| crystal | space group | system | experimental value | functional | remark | result |
|---|---|---|---|---|---|---|
| Heusler Ni2MnGe | Fm-3m | - | - | r2SCAN | - | G 36 GPa; Young's modulus E 101 GPa |
| Sr$_2$Ga | C2/m | - | - | r²SCAN+rVV10 | - | net magnetization 0.00 Bohr magnetons per atom |
| CuSbS | Pmn2$_1$ | - | - | r²SCAN, harmonic | - | softest optical mode frequency at the Γ point (r2SCAN, negative for an unstable mode) 64 1/cm; max. phonon frequency at q = 0 (r2SCAN, without NAC) 306 1/cm; r2SCAN frequency of the softest cell-doubling mode (imaginary shown as negative) 12 1/cm; phonon ω$_{min}$ (r2SCAN, negative if imaginary, else 0) 0 1/cm; maximum phonon frequency (r2SCAN) 307 1/cm; first moment of the normalized r2SCAN phonon density of states 148 1/cm |
| ScTaGe | P4/nmm | - | - | r2SCAN | - | maximum local moment m$_{max}$ 0.25 μB; saturation magnetization 0.12 T; magnitude of the spin polarisation P at the Fermi energy 24 %; ferromagnetic stabilization energy relative to the lowest competing magnetic order 7 meV per magnetic atom |
| SrGa$_4$Se$_7$ | Pc | temperature: 300, grain: 20 | - | Boltzmann equation in r²SCAN+rVV10 | - | r2SCAN BTE lattice thermal conductivity at room temperature, averaged over x, y and z 0.62 W m⁻¹ K⁻¹; worst-direction phonon thermal conductivity k$_{ph}$ at room temperature (Boltzmann transport, r2SCAN) 0.50 W m⁻¹ K⁻¹; ratio of maximum to minimum directional lattice thermal conductivity at room temperature from the Boltzmann transport equation with the r2SCAN functional 1.70; average phonon linewidth-to-frequency ratio at room temperature from the Boltzmann transport equation with r2SCAN 3.01 %; proportion of κ$_L$ due to wave-like phonon tunnelling at room temperature (Boltzmann equation, r2SCAN) 28.05 %; direction-averaged lattice thermal conductivity κ$_L$ for 20 nm grains at room temperature from dispersion-corrected r2SCAN 0.429 W m⁻¹ K⁻¹ |
| C1b MnAuSn | - | - | ordered moment = 3.8 μB (for Mn), saturation moment per atom = 1.267 μB (saturation magnetisation) | r2SCAN | - | maximum local moment m$_{max}$ 4.25 μB; saturation magnetization 0.77 T; magnitude of the spin polarisation P at the Fermi energy 25 %; ferromagnetic stabilization energy relative to the lowest competing magnetic order 114 meV per magnetic atom |
| Fe2TiO5 | Cmcm | - | - | r²SCAN+U, with HSE06's ε∞ | - | highest zone-centre phonon wavenumber with the longitudinal-optical (LO) correction 848 1/cm; highest principal index of refraction 2.29 |
| YRhSn | P-62m | - | - | r²SCAN, with independent particles | - | thin-film extinction coefficient (k) at λ = 193 nm 2.10; Re(ñ) of the film at 193 nm 1.38 |
| edgarbaileyite (Hg$_6$Si$_2$O$_7$) | - | - | - | HSE06, with r²SCAN's spin-orbit correction | - | calculated photodiode band gap 2.37 eV |
| CaYO$_2$(O$_2$) | Cm | - | - | r²SCAN, with HSE06's ε∞ | - | total (electronic + ionic) dielectric constant 9.0 |
| ZrTa$_3$C$_4$ | R-3m | - | - | r2SCAN | - | mean atomic volume 11.5 Å³ per atom |
| CuRhSnS$_4$ | P4$_1$22 | - | - | HSE06 | - | calculated min. direct gap 2.05 eV |
| MgSnO3 | R3c | (11-26) surface | - | r2SCAN | may be polar | surface energy σ 1.88 J/m^2 |
| Al$_2$TeSe$_2$(110) | I4$_1$md | - | - | r²SCAN+rVV10 | perhaps lowered by a distortion | surface energy σ 0.76 J/m^2 |
| Na2SnF6 | P42/mnm | - | - | r²SCAN0 | - | total (electronic + ionic) dielectric constant 4.3 |
| Ho$_2$RuZn$_3$(11-23) | R-3m | - | - | r2SCAN | - | surface energy σ 1.37 J/m^2 |